DFT results

ReTaB in Pmma | r2SCAN meta-GGA | shear modulus: 202 GPa | Young's modulus: 504 GPa
Al2InMn in P4/nmm | r2SCAN meta-GGA | density: 5.32 g/cm³ | energy above competing phases: 22 meV/atom | cohesive energy: 3.38 eV/atom | states at Fermi level: 0.37 per eV per atom
Sc4YN5 in P6_3/mmc | r2SCAN meta-GGA | density: 3.96 g/cm³ | energy above competing phases: 161 meV/atom | cohesive energy: 6.39 eV/atom
Zn4Fe19O32 in Cm | r2SCAN+U | calculated band gap: 0.28 eV
Mn2RaN2 in Pnma | r2SCAN meta-GGA | density: 7.77 g/cm³ | energy above competing phases: 18 meV/atom | cohesive energy: 4.09 eV/atom
Co3NiS4 in Pmn2_1 | r2SCAN+rVV10 | volume: 17.3 Å³ per atom
Ag2SiO3(O2) in I41/a | r2SCAN meta-GGA | density: 5.13 g/cm³ | energy above competing phases: 84 meV/atom | cohesive energy: 4.21 eV/atom
TiC6 in R-3m, (10-17)-oriented surface | r2SCAN meta-GGA | work function: 4.18 eV
Mn3Th2LaC6 in Amm2 | r2SCAN meta-GGA | volume: 14.3 Å³ per atom
ordered Zr0.5Ti0.5O2 in P2/c | r2SCAN meta-GGA | bulk modulus: 203 GPa [measured: Zr0.5Ti0.5O2 (columbite-type (alpha-PbO2), disordered cations, Pbcn): bulk modulus = 144 GPa (ceramic, 300 K, high-pressure x-ray diffraction)]
YSbSe4 in P2_1/m | r2SCAN+rVV10 | formation energy: -0.99 eV per atom
FeNaSe2 in Fddd | r2SCAN meta-GGA | calculated least direct gap: 1.06 eV
MnNb4C4 in I4/m | r2SCAN meta-GGA | density: 7.19 g/cm³ | energy above competing phases: 45 meV/atom | cohesive energy: 7.14 eV/atom | states at Fermi level: 0.22 per eV per atom
WTaNaN4 in P-1 | r2SCAN+rVV10 | net magnetic moment: 0.00 μB per atom
Cu6Al2CrTiO10 in Cm | r2SCAN+U | density: 5.36 g/cm³
RhMnSi in Pnma, (112)-oriented surface | r2SCAN meta-GGA | work function: 4.63 eV
PdSe2O7 in I4/m | vdW-DF-cx | formation energy: -0.42 eV per atom
rock-salt lithium chloride in Fm-3m | r2SCAN+rVV10 | bulk modulus: 37 GPa [measured: bulk modulus = 31.68 GPa (NaCl structure, 298 K, from single-crystal elastic constants)]
Mn5Al2Si3 in P4/m | r2SCAN meta-GGA | formation energy: -0.29 eV per atom
ScCaO2 in R-3m | r2SCAN meta-GGA | volume: 12.1 Å³ per atom
OsMg2TlO6 in C2 | PBE0 | calculated band gap: 2.95 eV
Ta2Zr3Nd in Pm, NM calculation | r2SCAN meta-GGA | volume: 23.5 Å³ per atom
Cr2SrO4 in Pnma | r2SCAN+U | calculated band gap: 2.47 eV
AlPt3O2 in P-3m1 | a learned potential, on a structure that the potential relaxed and DFT didn't | volume by a learned potential, on a structure that it relaxed and DFT didn't: 11.85 Å³ per atom | formation energy by a learned potential, on a structure that it relaxed and DFT didn't: -1.402 eV per atom | energy above rivals by a learned potential, on a structure that it relaxed and DFT didn't: 128 meV per atom